Ti2CrN3 (space group P-3m1), +4.5% uniaxial strain along [0001]
functional: PBE
average volume per atom: 9.6 Å3/atom

YAl<sub>3</sub>Te<sub>4</sub> (space group I422, No. 97)
functional: PBE
DOS near E<sub>F</sub> (about ±0.2 eV): 0.547 states/eV per atom

HgCdSTe (space group R3m, No. 160)
functional: MACE-MPA-0 (machine-learned potential)
remark: without LO-TO splitting
ω<sub>max</sub>(Γ): 205 1/cm

MgZn<sub>2</sub>O<sub>3</sub> (space group Imm2, No. 44), uniaxially strained by -1% along [010]
functional: PBE
electron effective mass m*: 0.23 m_0

Cd<sub>5</sub>S<sub>4</sub>Te (space group R3m, No. 160)
functional: vdW-DF-cx
average volume per atom: 26.8 Å3/atom

NiO (nickel monoxide) (space group R-3m, No. 166), +3.6% [11-20]/[1-100] shear strain
functional: MACE-MPA-0 (machine-learned potential)
frequency of the highest optical mode at Γ in the computed cell: 468.3 1/cm
elastic strain energy: 4.522 meV per atom
tangential stress: 4.185 GPa

Hf2ZrCr2N5 (space group I4/mmm)
functional: PBE
remark: doubtful
largest on-site spin moment: 2.652 μ_B

GeSi<sub>5</sub>N<sub>8</sub> (space group Pm, No. 6), +2.4% biaxial strain parallel to (010)
functional: PBEsol
first-shell N bond distance (max.): 1.874 Å
perpendicular strain ε<sub>⊥</sub> along the (010) normal: -0.941 %

TaVSe<sub>5</sub> (space group I4mm, No. 107), under 2 GPa
functional: PBEsol
lattice parameter a: 6.570 Å
unit-cell parameter c: 11.24 Å
density: 4.290 g/cm^3
avg. NN distance r<sub>NN</sub>: 2.304 Å
shortest Ta nearest-neighbour distance: 2.331 Å
first-shell Ta bond distance (max.): 2.434 Å

Mg<sub>2</sub>Cd<sub>2</sub>Zn<sub>3</sub>S<sub>7</sub> (space group R3m, No. 160)
functional: SevenNet-0+D3(BJ) (machine-learned potential)
min. optical phonon freq. at Γ (imag. as negative): 28.41 1/cm

Sn<sub>3</sub>S<sub>2</sub>Se (space group P-3m1, No. 164), uniaxially strained by -0.5% along [11-20]
functional: r2SCAN
calculated bandgap: 0.33 eV

ZrSnS<sub>4</sub>, two-dimensional structure
functional: HSE06
CBM depth below vacuum: 6.07 eV

zinc blende ZnS
functional: PBE
lattice parameter a: 5.452 Å
density: 3.995 g/cm^3
avg. NN distance r<sub>NN</sub>: 2.361 Å
measured: a = 5.409 Å (cubic), density = 4.088 g/cm³ (sphalerite, at STP)

LuIn<sub>2</sub>Ga (space group P4/mmm, No. 123), uniaxially strained by +1.6% along [100]
functional: RPBE
average volume per atom: 23.8 Å3/atom

PdFePtNi (space group Pmmm, No. 47)
functional: PBE
DOS near E<sub>F</sub> (about ±0.2 eV): 0.806 states/eV per atom
mean carrier speed at the Fermi energy: 3.064 10⁵ m/s
degree of spin polarisation around E<sub>F</sub>: -58.19 %
largest on-site spin moment: 3.254 μ_B

Zn<sub>2</sub>SSe (space group P3m1, No. 156), +1% biaxial strain parallel to (0001)
functional: PBE
elastic strain energy: 1.416 meV per atom
mean in-plane normal stress in the tension-positive convention: 1.277 GPa

Pt<sub>3</sub>S<sub>4</sub>Se<sub>2</sub> (space group P-3m1, No. 164), -1.5% biaxial strain parallel to (0001)
functional: rVV10
lattice parameter a: 3.631 Å
unit-cell parameter c: 15.77 Å
density: 8.036 g/cm^3
avg. NN distance r<sub>NN</sub>: 2.459 Å
shortest S nearest-neighbour distance: 2.435 Å
first-shell S bond distance (max.): 2.445 Å

GaAl3Sb4 (space group I-42m)
functional: LDA
enthalpy of formation: -0.13 eV/atom

NaICl<sub>2</sub> (space group R-3m, No. 166)
functional: PBEsol+D3(BJ)
average volume per atom: 27.1 Å3/atom

Mg<sub>2</sub>MnSe<sub>3</sub> (space group C2/m, No. 12), +2% biaxial strain parallel to (100)
functional: PBEsol
remark: doubtful
electron effective mass m*: 0.34 m_0

Mn<sub>3</sub>O<sub>4</sub> (trimanganese tetroxide) (space group I4<sub>1</sub>/amd, No. 141)
functional: LDA
remark: not the ground state; doubtful: it relaxed to a cell whose proportions differ from the given one's by over 8%
average volume per atom: 9.5 Å3/atom
measured: volume = 11.25 Å³/atom (295 K, diffraction)

LiCu3O2 (space group R-3m)
functional: PBE
min. optical phonon freq. at Γ (imag. as negative): 73.74 1/cm

BiSbTe (space group P3m1, No. 156)
functional: PBE+D3(BJ)
enthalpy of formation: -0.09 eV/atom

HfTiO<sub>4</sub> (hafnium titanate) (space group P2<sub>1</sub>/c, No. 14)
functional: AM05
remark: doubtful: it includes the strain energy of another functional's geometry
ΔE relative to P-4m2: -80.62 meV per atom

HfO<sub>2</sub> (hafnium dioxide) (space group Pa-3, No. 205)
functional: RPBE
average volume per atom: 12.0 Å3/atom
measured: HfO2 (P21/c): volume = 11.53 Å³/atom (diffraction)

hexagonal GeSb4Te7 (space group P-3m1)
functional: optB88-vdW
remark: doubtful: it includes the strain energy of another functional's geometry
enthalpy of formation: -0.11 eV/atom
measured: formation enthalpy = -135.32 kJ/mol (layered tetradymite-like, 298 K, silver-saturated, extrapolated from 455-505 K, EMF of galvanic cells)

MgZnSe<sub>2</sub> (space group R3m, No. 160), +1.5% biaxial strain parallel to (0001)
functional: PW91
calculated minimum direct band gap: 1.627 eV

Ir<sub>3</sub>AgCu<sub>4</sub>Al<sub>8</sub> (space group Cm, No. 8)
functional: PBE
enthalpy of formation: -0.35 eV/atom

ScTaO<sub>4</sub> (scandium orthotantalate) (space group I-4m2, No. 119)
functional: PBEsol
harmonic average of the effective mass of holes over crystal directions: 1.732 m_0
G<sub>Hill</sub>: 55.50 GPa
VRH-averaged elastic modulus E: 150.8 GPa
elastic stiffness constant C<sub>11</sub>: 399.3 GPa
elastic stiffness constant C<sub>12</sub>: 102.2 GPa

NaLiTa<sub>2</sub>O<sub>4</sub> (space group P-3m1, No. 164)
functional: GW (G₀W₀@PBE)
calculated bandgap: 2.39 eV

LaMnAl<sub>2</sub> (space group P4/mmm, No. 123)
functional: PBE
remark: doubtful: it includes the strain energy of another functional's geometry
enthalpy of formation: -0.15 eV/atom

GaSe (gallium(II) selenide), two-dimensional structure, -0.8% uniaxial strain along the shortest lattice vector
functional: HSEsol
calculated bandgap: 3.06 eV